Calculated properties

At the DFT (LDA) level, cubic NbN (remark: doubtful: the pseudopotential, basis or grid may have caused an error) shows a volume of 10.6 Å³ per atom. In the lab, it shows a volume of 10.47 Å³/atom (diffraction).
According to DFT-r2SCAN, a 2D form of SnCaO<sub>2</sub> has a CBM depth below vacuum of 1.79 eV.